DFT results

- orthorhombic Ti2CaSrO6 (Pmn2_1), spin-paired calculation: r2SCAN density ρ 4.58 g cm⁻³, cohesive energy 6.47 eV atom⁻¹
- orthorhombic Ni2HfSc2Ge3 (Cmcm): r2SCAN density ρ 7.74 g cm⁻³, decomposition energy ΔEd (compound minus competing phases) 39 meV per atom, cohesive energy 5.22 eV atom⁻¹, Fermi-level density of states 0.62 per eV per atom
- orthorhombic selenium dioxide (Ama2): HSE06 theoretical energy band gap 4.99 eV
- LaIBr2 (P21/m): HSE06 theoretical energy band gap 3.85 eV
- TlAlTe2 (I4/mcm): evGW0 from PBE evGW0 direct band gap 1.31 eV
- trigonal CuLi6Si2 (P3m1): r2SCAN density ρ 2.19 g cm⁻³, cohesive energy 2.79 eV atom⁻¹, Fermi-level density of states 0.151 per eV per atom
- hexagonal BeNi4Y (P-6m2): r2SCAN+rVV10 magnetic moment 0.00 Bohr magnetons per atom
- PbCl2-type barium bromide chloride (Pnma): r2SCAN+rVV10 V/N 30.8 Å³/atom
- orthorhombic MoLiNaO4 (Imma): PBEsol density ρ 3.73 g cm⁻³
- orthorhombic Mg2InO5B (Pbam): r2SCAN density ρ 4.53 g cm⁻³, decomposition energy ΔEd (compound minus competing phases) 4 meV per atom, cohesive energy 5.52 eV atom⁻¹
- trigonal tungsten disulfide (P31m): r2SCAN+rVV10 (remark: without LO-TO splitting) maximum zone-center phonon frequency (no LO-TO splitting) 458 cm⁻¹ [observed: WS2 (P63/mmc): highest zone-centre phonon 438.3 cm⁻¹ (powder, 300 K, infrared reflectance)]
- monoclinic Li11Si6As5Te22 (C2): HSE06 theoretical energy band gap 0.87 eV
- Pt2CdZn (P4/mmm): r2SCAN density ρ 15.06 g cm⁻³, decomposition energy ΔEd (compound minus competing phases) 62 meV per atom, cohesive energy 3.94 eV atom⁻¹, Fermi-level density of states 0.24 per eV per atom
- Rb2PdAs2 (Cmcm): r2SCAN+rVV10 V/N 30.0 Å³/atom
- Cs2Sn2O3 (Pm-3m): r2SCAN+rVV10 ΔEf -1.60 eV atom⁻¹
- LiZnSb (F-43m): r2SCAN ion-clamped dielectric constant 14.78, min. optical phonon freq. (Γ point) 177 cm⁻¹, highest zone-centre vibrational frequency including the LO shift 266 cm⁻¹